crystal & symmetry & system & functional & result & measured \\
\hline
Pd$_{2}$Ni$_{2}$TiHf$_{2}$As$_{4}$ & Pm & - & DFT-r2SCAN & shear modulus 63.2 GPa; elastic modulus (E) 165 GPa; Poisson's ratio σ 0.31; density 9.56 g/cm^3; hydrostatic bulk modulus 143 GPa; elastic anisotropy (universal index) 0.18 & - \\
Zr$_{11}$Sc & P6/mmm & - & DFT-r2SCAN & ε$_{2}$^inter(0.5 eV) 111; ε$_{2}$^inter(0.75 eV) 69; ε$_{2}$^inter(1 eV) 50; ε$_{2}$^inter(1.25 eV) 36; ε$_{2}$^inter(1.5 eV) 27; ε$_{2}$^inter(2 eV) 24 & - \\
CaNi2Sn3 & C2/m & - & DFT-r2SCAN & V/N 20 Å3/atom & - \\
Ir$_{2}$Ti$_{2}$Sr & I4/mmm & - & DFT-r2SCAN & Fermi-level density of states 0.86 per eV per atom & - \\
C$_{7}$H$_{16}$NPSi & P2$_{1}$/m & - & r²SCAN+SOC & hole-band spin splitting 0.00 meV; valence-band spin-splitting constant 0.00 eV Å; conduction-band spin splitting 0.00 meV; linear spin-splitting coefficient of the conduction band 0.00 eV Å & - \\
C$_{14}$H$_{17}$N$_{3}$O$_{2}$ & P-1 & - & r²SCAN+rVV10 shifted to the HSE06 gap & refractive index for 589 nm light polarised at an angle of 29° to the b-axis 1.52; principal index of refraction at λ = 589 nm with vibration direction 35° from c 1.82; n (λ = 589 nm, E at 57° to a) 2.02 & - \\
SnLiRbSb$_{2}$ & I-4m2 & - & r²SCAN+rVV10 & Li quadrupolar coupling constant C$_{Q}$ (absolute value) 0.091 MHz; Li NQR frequency ν$_{NQR}$ (highest line) 0.045 MHz; electric field gradient V$_{zz}$ at Sn 1.07 ×10²¹ V/m²; asymmetry parameter of the electric field gradient at Sn 0.00; electric field gradient V$_{zz}$ at Sb -43.1 ×10²¹ V/m²; asymmetry parameter of the electric field gradient at Sb 0.39 & - \\
Y$_{2}$Ce$_{4}$O$_{11}$ & P-4m2 & - & DFT-r2SCAN & V/N 14 Å3/atom & - \\
pyrochlore Ti$_{2}$Yb$_{2}$O$_{7}$ & - & - & DFT-r2SCAN & shear modulus 110 GPa; elastic modulus (E) 280 GPa; Poisson's ratio σ 0.27; density 7.32 g/cm^3; hydrostatic bulk modulus 203 GPa; elastic anisotropy (universal index) 0.03 & density = 7310 kg/m³, bulk modulus = 219 GPa (high-pressure X-ray diffraction) \\
MgSrTe$_{2}$ & R-3m & - & r²SCAN+rVV10 & electron band mass 0.40 m_0 & - \\
Mg$_{4}$ScLa$_{3}$ & P4/mmm & - & DFT-r2SCAN & ε$_{2}$^inter(0.5 eV) 61; ε$_{2}$^inter(0.75 eV) 42; ε$_{2}$^inter(1 eV) 38; ε$_{2}$^inter(1.25 eV) 34; ε$_{2}$^inter(1.5 eV) 27; ε$_{2}$^inter(2 eV) 16 & - \\
huntite-type terbium ferroborate & - & - & r²SCAN+U & electron band mass 29.00 m_0 & - \\
Pu$_{2}$BaSe$_{4}$ & Cmcm & - & r²SCAN+rVV10 & Se 4p-band center vs. VBM (occupied states) -2.38 eV & - \\
Ba$_{3}$SrC$_{8}$O$_{16}$ & P1 & - & DFT-r2SCAN & C$_{44}$ 6.9 GPa; C$_{55}$ 17.5 GPa; C$_{66}$ 24.8 GPa; C$_{14}$ -7.2 GPa; C$_{15}$ -4.1 GPa; C$_{16}$ -2.5 GPa & - \\
Cd$_{2}$MgTeO$_{6}$ & P2$_{1}$/c & - & DFT-r2SCAN & electron band mass 0.27 m_0 & - \\
GaIn$_{4}$Mg$_{2}$Ba & R-3m & - & DFT-r2SCAN & V/N 27 Å3/atom & - \\
MgSr$_{4}$ & I4/mmm & - & DFT-r2SCAN & E$_{form}$ 0.0 eV atom⁻¹ & - \\
NiW$_{2}$P$_{3}$ & C2/m & - & DFT-r2SCAN & Fermi-level density of states 0.37 per eV per atom & - \\
Al$_{3}$Pt$_{2}$Sr$_{4}$ & C2/m & - & DFT-r2SCAN & Fermi-level density of states 0.41 per eV per atom & - \\
InIr$_{4}$La$_{2}$Sb$_{3}$ & P-4m2 & recoil-free γ-ray resonance absorption by iridium-193 & DFT-r2SCAN & average isomer shift relative to Ir metal -0.65 mm/s & - \\
CuCo$_{2}$Y & R3m & - & DFT-r2SCAN & ε$_{1}$ at 633 nm -1.9; Im(ε) at 633 nm 20 & - \\
Sr4Ru3O10 & I4/mmm & - & DFT-r2SCAN & T$_{C}$ 322 K; mean-field ordering temperature 695 K; Weiss constant θ 695 K; spin-wave bandwidth 507 meV & Sr4Ru3O10 (Pbam): Curie-Weiss temperature = 105 K (in the basal plane, Pauli susceptibility subtracted, field 0.1 T, magnetic susceptibility); Sr4Ru3O10 (phase not stated): Curie temperature = 105 K (canted ferromagnet) \\
CuNi$_{2}$Y$_{6}$ & Immm & - & DFT-r2SCAN & unscreened Drude ħω_p 1.69 eV; lowest principal unscreened plasma frequency 1.26 eV; lowest plasmon energy 11.93 eV; plasmonic figure of merit −ε′/ε″ at 633 nm 0.20; percentage of solar radiation absorbed by an opaque slab 42 %; visible transmittance T$_{vis}$ at a film thickness of 10 nm 26 % & - \\
Ga$_{2}$AuCl$_{8}$ & C2/m & - & DFT-HSE06 & maximum absolute local magnetic moment on Au (atomic-sphere integration) 0.47 μ_B; maximum absolute local magnetic moment on Cl (atomic-sphere integration) 0.10 μ_B & - \\
Na$_{6}$SbF$_{12}$ & R-3 & - & DFT-HSE06 & theoretical energy gap for one spin direction 6.15 eV & - \\
Sr2ScZn3Sn4 & P-4m2 & - & DFT-r2SCAN & lightness in the CIE L*a*b* color space 76; a* coordinate in CIELAB color space 0.00; yellowness (b*) 2; C* (CIELAB color) 2 & - \\
Cu$_{2}$AgNaSe$_{2}$ & P-3m1 & - & DFT-r2SCAN & percentage of solar radiation absorbed by an opaque slab 71 %; visible transmittance T$_{vis}$ at a film thickness of 10 nm 62 %; hyperbolic bandwidth 0.00 eV; average interband dielectric loss factor ε″ over the 800–2500 nm band 2.6 & - \\
tetragonal ScTaSi2O8 & I-4m2 & - & r²SCAN shifted to the HSE06 gap & photon energy at which the direct absorption coefficient reaches 1 μm⁻¹ 5.67 eV; theoretical E$_{onset}$ − E$_{g}$ 0.32 eV; photon energy at which the direct absorption coefficient reaches 10 μm⁻¹ 5.90 eV; 589 nm absorption coefficient due to k-conserving transitions 0.00 per μm; photovoltaic efficiency limit of a 0.5 μm film from direct optical transitions 0.0 % & - \\
Rb2CaSe2 & Ibam & - & r²SCAN+rVV10 shifted to the HSE06 gap & static index of refraction (electronic only) 1.89; electronic part of the relative permittivity (ε$_{el}$) 3.57; 589 nm refractive index 1.97; zero-frequency electronic birefringence Δn(0) 0.049; Δn(589 nm) 0.063; Abbe number 15 & - \\
Pd$_{2}$LaGe$_{3}$ & I4/mmm & - & DFT-r2SCAN & ε$_{2}$^inter(0.5 eV) 57; ε$_{2}$^inter(0.75 eV) 45; ε$_{2}$^inter(1 eV) 40; ε$_{2}$^inter(1.25 eV) 26; ε$_{2}$^inter(1.5 eV) 18; ε$_{2}$^inter(2 eV) 13 & - \\
Zn$_{2}$AuBa$_{8}$ & C2/m & - & DFT-r2SCAN & theoretical band gap 0.0 eV & - \\
AlMnSr$_{2}$O$_{5}$ & Ima2 & - & r²SCAN+U & net magnetization 0.0 μB/atom & - \\